Computed values

| crystal | space group | theory | remark | result | measured |
|---|---|---|---|---|---|
| La2IrSi2 | C2/m | r²SCAN | - | C44 38.8 GPa; C55 42.4 GPa; C66 32.6 GPa; C15 -9.0 GPa; C25 -2.7 GPa; C35 -30.8 GPa | - |
| CaAgSi | P6̄m2, #187 | r²SCAN | - | absorptive part of the interband relative permittivity at 3 eV 11; absorptive part of the interband relative permittivity at 5 eV 7.1 | - |
| WIr5Ga4 | P4/mmm | r²SCAN | metallic, and in good metals electrons carry most of the heat | B/G ratio 2.63; longitudinal speed of sound 4.86 km/s; vt 2.44 km/s; Debye sound velocity vD 2.74 km/s; Debye temperature θD 338 K; κL,min 0.93 W m-1 K-1 | - |
| MnAl₂I₆Br₂ | C2/m, #12 | r2SCAN+U+rVV10 | - | largest spin magnetic moment in an atom-centered sphere 4.62 μ_B | - |
| Na₂LiTlCl₄ | Cmcm, #63 | r2SCAN+rVV10 | - | mean Bader charge on sodium atoms 0.88 e; mean Bader charge on lithium atoms 0.89 e; mean Bader charge on thallium atoms 0.75 e; mean Bader charge on chlorine atoms -0.85 e | - |
| V₂Mo₃Cr₄ | P3̄m1, #164 | r²SCAN | - | mean Bader charge on vanadium atoms 0.66 e; mean Bader charge on molybdenum atoms -0.43 e; mean Bader charge on chromium atoms -0.01 e | - |
| Ti₂N | R3̄m, #166 | r²SCAN | - | formation enthalpy -1.38 eV atom⁻¹ | Ti2N (P42/mnm): formation enthalpy = -397.4 kJ/mol (handbook value quoted as experimental) |
| Gd₃SbO₇ | Cmcm, #63 | r²SCAN | - | slope of Eg versus pressure 27.3 meV/GPa; theoretical band gap volume deformation potential -4.48 eV; theoretical rate of change of the minimum vertical gap with the natural logarithm of volume -4.11 eV; logarithmic volume derivative of the magnetic moment 0.02; bulk modulus −V(∂P/∂V) 164 GPa | - |